First-principles data

Q: What does r²SCAN+D3(BJ)-ATM give for silver incorporated on the palladium sublattice (site 1 of 2) in D022 NbPd3 (1/27 substitution)?
A: The N(E) within ~0.4 eV of EF is 0.479 states/eV per atom.

In experiments on FeGe (P6/mmm), the ordered moment is 1.5 μB (B35-type hexagonal kagome (CoSn type), single crystal, for Fe, neutron scattering).
Task: estimate the LDA (VWN) result for kagome FeGe.
Answer: N(E) within ~0.4 eV of EF 0.907 states/eV per atom, electron spin polarization in an energy window around EF -57.91 % and maximum site-projected spin moment 1.273 Bohr magnetons

Task: estimate the r²SCAN result for ruthenium incorporated on the titanium sublattice in MoSi2-type Ti2Pd (1/18 substitution).
Answer: N(E) within ~0.4 eV of EF 0.789 states/eV per atom

Q: What does r²SCAN give for cobalt incorporated on the chromium sublattice in CrPt2Pd (space group No. 123) (1/8 substitution)?
A: The N(E) within ~0.4 eV of EF is 1.131 states/eV per atom, the electron spin polarization in an energy window around EF is 35.29 %, the total spin magnetic moment of the cell is 24.66 Bohr magnetons and the maximum site-projected spin moment is 3.299 Bohr magnetons.

Task: estimate the rVV10 result for As2Te5 (space group No. 12).
Answer: N(E) within ~0.4 eV of EF 0.236 states/eV per atom

Task: estimate the PBEsol result for TaC (space group No. 194).
Answer: N(E) within ~0.4 eV of EF 0.421 states/eV per atom

Q: What does r²SCAN+SOC give for N substituting for S in Hf4SeS (space group P-6m2) (1 in 4)?
A: The N(E) within ~0.4 eV of EF is 0.351 states/eV per atom.

Q: What does HSE06 give for a neutral rhodium-on-cerium antisite defect in Ce4Rh12Si (space group No. 229) (34 atoms/cell)?
A: The N(E) within ~0.4 eV of EF is 0.669 states/eV per atom.

Task: estimate the r²SCAN result for Ta9Pd25Si2 (space group No. 71) (intermediate defect pair).
Answer: N(E) within ~0.4 eV of EF 0.408 states/eV per atom and E(pair) − E(isolated defects) 0.144 eV

Q: What does PBEsol give for Ti5Sn3O (space group P63/mcm)?
A: The N(E) within ~0.4 eV of EF is 0.700 states/eV per atom.

Task: estimate the PBEsol result for zirconium incorporated on the manganese sublattice in MnGaGe (space group No. 129) (25% Zr doping).
Answer: N(E) within ~0.4 eV of EF 0.472 states/eV per atom, electron spin polarization in an energy window around EF 21.74 %, total spin magnetic moment of the cell 6.617 Bohr magnetons and maximum site-projected spin moment 2.404 Bohr magnetons

Q: What does PBEsol give for Sn substituting for Al in Y3CuAl3Si2 (space group P31m) (1 in 9)?
A: The N(E) within ~0.4 eV of EF is 0.401 states/eV per atom.

Task: estimate the GAM result for phosphorus incorporated on the sulfur sublattice (site 5 of 6) in SnNbVS6 (space group No. 156) (4.17% P doping) (remark: doubtful: the cells may differ in a second way, such as a distortion that only some of them made, so their differences needn't come from the stated change).
Answer: N(E) within ~0.4 eV of EF 0.399 states/eV per atom, electron spin polarization in an energy window around EF 46.06 %, total spin magnetic moment of the cell 4.297 Bohr magnetons and maximum site-projected spin moment 1.529 Bohr magnetons

Q: What does rev-vdW-DF2 give for TaPtSSe3 (space group P3m1)?
A: The N(E) within ~0.4 eV of EF is 0.338 states/eV per atom.

Q: What does HSE03 give for CuGaAl (space group No. 129)?
A: The N(E) within ~0.4 eV of EF is 0.245 states/eV per atom.

Task: estimate the HSE06 result for platinum incorporated on the iridium sublattice (site 1 of 2) in Ti2MnIr2NiAl2 (space group No. 115) (1/8 substitution).
Answer: N(E) within ~0.4 eV of EF 0.228 states/eV per atom